MgBe2TeO6 [Pc] by r²SCAN -> density 4.45 g/cm3, cohesive energy per atom 5.04 eV/atom
LiGaP2S6 [P-31c] by r2SCAN+rVV10 -> density 2.78 g/cm3, cohesive energy per atom 3.63 eV/atom
Sb6O13 [Imm2] by r²SCAN -> average volume per atom 14.4 Å3/atom
quartz-type BPO4 [P3121] by PBE -> average volume per atom 10.0 Å3/atom [measured: volume = 9.48 Å³/atom (diffraction)]
Co2V3O10 [C2/m] by r²SCAN -> density 5.27 g/cm3, E_hull (compound itself excluded from the hull) 63 meV per atom, cohesive energy per atom 5.54 eV/atom, DOS at the Fermi level 0.25 per eV per atom
RbSc2F7 [I4/mmm] by r2SCAN+rVV10 -> ΔE_f -4.00 eV/atom
Mn2Fe3F15 [C2/c] by a test of r2SCAN+U's magnetic order (no splitting calculated) -> average altermagnetic splitting ⟨ΔE⟩ from HSE06 0.000 eV
Ra2SnCl6 [P31m] by r2SCAN+rVV10 -> net magnetic moment μ 0.00 μB/atom
antifluorite potassium hexabromorhenate by r²SCAN -> ΔE_f -1.19 eV/atom [measured: formation enthalpy = -1036 kJ/mol (single crystal, 298 K)]
K4ZnTe3O12 [R-3m] by r²SCAN -> average volume per atom 14.4 Å3/atom
mercuric fluoride [Pmm2] by r²SCAN -> density 9.09 g/cm3, E_hull (compound itself excluded from the hull) 76 meV per atom, cohesive energy per atom 2.28 eV/atom [measured: HgF2 (Fm-3m): cohesive energy = 2.25 eV per atom (heats of formation)]
BaFe4S7 [Cm] by r²SCAN -> largest atomic magnetic moment 3.42 μ_B, net magnetization 0.00 T, FM stabilisation energy against the most favourable competing order -477.7 meV per magnetic atom
CsLi2P [Pmmn] by r²SCAN -> density 2.93 g/cm3, E_hull (compound itself excluded from the hull) -12 meV per atom, cohesive energy per atom 2.46 eV/atom
BiBr [C2/m] by r2SCAN+D4 -> ΔE_f -0.53 eV/atom
SrCoO3 [P63/mmc] by r²SCAN -> largest atomic magnetic moment 0.77 μ_B, net magnetization 0.20 T, unsigned degree of spin polarisation at E_F 100 %, FM stabilisation energy against the most favourable competing order 5 meV per magnetic atom [measured: SrCoO3 (Pm-3m): net moment = 0.5 μB/atom (on a bulk sample); SrCoO3 (cubic perovskite, Pm-3m): ordered moment = 2.5 μB (single crystal, for Co, high-pressure synthesis)]
ordered Na0.5Li2.5P [P4/mmm] by LAK -> computed energy band gap 2.00 eV